1. AuCu<sub>4</sub>In in F-43m: DFT-PBEsol (remark: without LO-TO splitting) ω<sub>max</sub>(Γ) 322 1/cm
2. CsKSb<sub>2</sub>SSe<sub>3</sub> in P1: CAM-B3LYP computed minimum direct band gap 4.860 eV
3. Ba<sub>2</sub>ZnAu in P3m1: DFT-PBEsol lowest optical-branch frequency at the BZ center (negative for an imaginary mode) 29.24 1/cm, ρ<sub>ph</sub>(300 K) in the ab plane 108.8 μΩ·cm, 300 K lattice-scattering resistivity along c 119.0 μΩ·cm, λ 0.657, electron mean free path (EMFP) at 300 K 2.205 nm
4. MgZrSiO5 in Cc: DFT-r2SCAN electron band mass 0.89 m_0
5. Sb<sub>2</sub>Te<sub>3</sub> in Pnma: PET-OMat-S+D3(BJ) (machine-learned potential) average volume per atom 32 A^3/atom [experimental value: Sb2Te3 (R-3m): volume = 31.24 Å³/atom (diffraction)]
6. Hf<sub>3</sub>SnO<sub>8</sub> in P2: DFT-HSE06 computed minimum direct band gap 5.630 eV
7. TlCu<sub>4</sub>S<sub>3</sub> in P4/mmm: DFT (LDA) average volume per atom 16 A^3/atom
8. ScInTeS<sub>5</sub> in P1: DFT-r2SCAN hole effective mass (harmonic mean over directions) 1.634 m_0, Voigt–Reuss–Hill shear modulus 9.43 GPa, VRH-averaged elastic modulus E 24.06 GPa, polycrystalline Poisson's ratio ν (Hill average) 0.275, longitudinal acoustic velocity (polycrystalline average) 3.053 km s⁻¹